Formula & Symmetry & System & Theory & Remark & Result & experiment \\
\hline
Cs2NaLi3As2 & Pm & point defect K_Na, substituted fraction x = 1/4 & HSE06 hybrid DFT & - & calculated largest spacing between adjacent energy levels near the Fermi level 1.109 eV; calculated occupied-unoccupied gap 1.109 eV & - \\
Mn12Ge5 & R32 & neutral Mn vacancy (9-fold site), 34-atom cell & r2SCAN meta-GGA & - & mean outward displacement of first-shell atoms from the defect site -0.060 Å; largest host-atom relaxation distance 0.182 Å & - \\
Fe4PdNi5 & Pmmm & - & BEEF-vdW & - & volume 11.9 Å³ per atom & - \\
ordered GaP0.25As0.75 & Pm & - & SG4 & - & calculated largest spacing between adjacent energy levels near the Fermi level 0.755 eV; calculated occupied-unoccupied gap 0.755 eV & GaP0.25As0.75 (alloy, F-43m): band gap 1.72 eV (film, photoluminescence) \\
Y2Rh3Ge & R-3m & point defect Si_Ge, substituted fraction x = 1/4 & HSE06 hybrid DFT & - & density of states within about 0.4 eV of the Fermi energy 0.396 states/eV per atom & - \\
TaNb3Co6Cu2 & Cm & neutral O interstitial, 36-atom cell & HISS & - & density of states within about 0.4 eV of the Fermi energy 0.501 states/eV per atom & - \\
Ta2Nb2Ru & I4/mmm & point defect Ti_Ta, substituted fraction x = 1/10 & HSE06 hybrid DFT & - & density of states within about 0.4 eV of the Fermi energy 0.514 states/eV per atom & - \\
In4Al2P5Sb & P1 & point defect Si_P (site 5 of 5), substituted fraction x = 1/10 & r2SCAN meta-GGA & doubtful: the k-mesh, or the interpolation on it, may be too coarse & net magnetic moment of the simulation cell (spin only) 0.333 μB; largest single-site spin moment (m_max) 0.080 μB & - \\
SnGe2SiSe8 & P-4 & neutral point defect Sn_Si, supercell size: 48 atoms & HSE06 hybrid DFT & - & calculated largest spacing between adjacent energy levels near the Fermi level 2.625 eV; calculated occupied-unoccupied gap 2.625 eV & - \\
Hf2Pt2InSb & I-42d & (110) surface, 6.7 Å film & r2SCAN meta-GGA & - & mean nearest-neighbour distance 2.696 Å; slab thickness d between the centres of the outermost atoms 4.847 Å; shortest interatomic contact 2.623 Å & - \\
Ca5NbN4F2 & Amm2 & neutral point defect Ca_i, supercell size: 36 atoms, reference: pure elements & PET-MAD-S 1.6 (machine-learned potential) & - & ΔEf 2.63 eV & - \\
IrNi5Cu2 & Immm & - & v2-sregTM & - & density of states within about 0.4 eV of the Fermi energy 1.272 states/eV per atom; spin polarisation of the electronic states near the Fermi level -21.02 %; largest single-site spin moment (m_max) 0.324 μB & - \\